Ga<sub>3</sub>As<sub>2</sub>Sb (space group Imm2, orthorhombic), (100) in-plane biaxial strain of -1%
functional: PBEsol
energy relative to the unstrained cell: 2.200 meV/atom
mean in-plane stress, positive in tension: -1.383 GPa

cesium niobium oxide (CsNbO<sub>3</sub>) (space group P4mm, tetragonal)
functional: HSE06@PBE
calculated smallest direct gap: 4.161 eV

LaScO3 (space group P3m1)
functional: RPBE
energy of formation: -3.26 eV per atom

Co<sub>2</sub>Al<sub>13</sub>Cd intermetallic (space group Amm2, orthorhombic)
functional: CHGNet 0.3.0 (machine-learned potential)
remark: doubtful: it relaxed to a cell whose proportions differ from the given one's by over 8%
volume: 17.0 Å³ per atom

Li<sub>3</sub>Ga intermetallic (space group Fm-3m, cubic)
functional: LDA
remark: doubtful
mean distance to the nearest neighbour: 2.666 Å
mean distance from the Ga site to its 8 nearest neighbours: 2.666 Å

cobalt hafnium silicide (Co<sub>4</sub>Hf<sub>4</sub>Si<sub>7</sub>) (space group I4/mmm, tetragonal), +2% axial strain along [001] at fixed cross-section
functional: MACE-MPA-0 (machine-learned potential)
energy relative to the unstrained cell: 5.872 meV/atom
uniaxial stress, positive in tension: 6.668 GPa

Pb2SbNbO6 (space group Pmm2)
functional: PBEsol
energy of formation: -1.53 eV per atom

palladium nickel silicide (Pd<sub>3</sub>Ni<sub>5</sub>Si<sub>8</sub>) (space group Pm, monoclinic), (010) in-plane biaxial strain of -1.5%
functional: PBE
longest distance from Si to its first shell of neighbours: 2.713 Å
strain normal to the (010) plane: 1.952 %

magnesium oxide (MgO) (space group P4<sub>2</sub>/mnm, tetragonal)
functional: PBEsol
lowest optical phonon at the zone centre (negative if imaginary): 103.5 cm⁻¹
mean electronic relative permittivity: 2.946
long-wavelength refractive index (mean over directions): 1.716
birefringence (extraordinary less ordinary index): -0.018
measured: MgO (Fm-3m): electronic permittivity = 3.01 (295 K, from oscillator fit to reflectance, infrared reflectance), refractive index = 1.74 (mean index)

EuOs2B2 (space group Fddd)
functional: PBE+U
lattice constant a: 6.570 Å
lattice constant b: 9.274 Å
lattice constant c: 10.12 Å

HfZrSi<sub>2</sub>O<sub>8</sub> (space group Pm, monoclinic)
functional: HSE06
calculated smallest direct gap: 6.066 eV

Ca2AuAs (space group Fm-3m), -1.5% biaxial strain in the (110) plane
functional: PBE
remark: without LO-TO splitting
top optical phonon: 200 cm⁻¹

Fe<sub>2</sub>Co<sub>3</sub>Ni<sub>3</sub> intermetallic (space group P-4m2, tetragonal)
functional: MACE-MPA-0 (machine-learned potential)
energy of formation: -0.04 eV per atom

MnNiP<sub>2</sub>S<sub>6</sub> (space group C2, monoclinic), +2.4% biaxial strain in (001), no Poisson relaxation
functional: vdW-DF-C09
largest spin moment on one atom: 4.290 μB

Li2Co3TaO8 (space group R-3m)
functional: PBEsol
calculated band gap: 0.79 eV

BaPtCd intermetallic (space group P-6m2, hexagonal)
functional: PBEsol
elastic constant C13: 31.37 GPa
elastic constant C33: 51.30 GPa
elastic constant C44: 20.49 GPa
Drude plasma energy (mean over directions): 3.743 eV
Drude plasma energy (in the basal plane): 4.130 eV
Drude plasma energy (along c): 2.814 eV

ordered Cd<sub>0.75</sub>Zn<sub>0.25</sub>Se (space group P3m1, trigonal), +3% axial strain in the [11-20] direction
functional: PET-MAD-S 1.6 (machine-learned potential)
energy relative to the unstrained cell: 3.508 meV/atom
uniaxial stress, positive in tension: 1.369 GPa

barium zirconium sulfide (BaZrS<sub>3</sub>) (space group P6<sub>3</sub>/mmc, hexagonal)
functional: PBE
remark: without LO-TO splitting
top optical phonon: 360 cm⁻¹

potassium cadmium iodide (KCdI<sub>3</sub>) (space group Pm-3m, cubic), at p = 6 GPa
functional: CHGNet 0.3.0 (machine-learned potential)
volume: 34.9 Å³ per atom

MgCuO2 (space group I41/amd, No. 141)
functional: r2SCAN
energy of formation: -1.83 eV per atom

barium hafnium indium silicide (BaHfInSi<sub>2</sub>) (space group Cmmm, orthorhombic)
functional: PET-OMAD-S (machine-learned potential)
bulk modulus: 59 GPa

RuCoNiAl<sub>3</sub> intermetallic (space group P4mm, tetragonal)
functional: PBEsol
density of states within about 0.2 eV of the Fermi level: 0.414 states/eV per atom

Li<sub>2</sub>Mg<sub>2</sub>CO (space group R3m, rhombohedral)
functional: r2SCAN
remark: doubtful: it includes the strain energy of another functional's geometry
energy of formation: -0.73 eV per atom

europium cobalt arsenide (EuCo<sub>2</sub>As<sub>2</sub>) (space group I4/mmm, tetragonal)
functional: PBE
net moment: 1.67 μB per atom
measured: saturation moment per atom = 1.406 μB (ThCr2Si2-type tetragonal, 2 K, high-field magnetisation)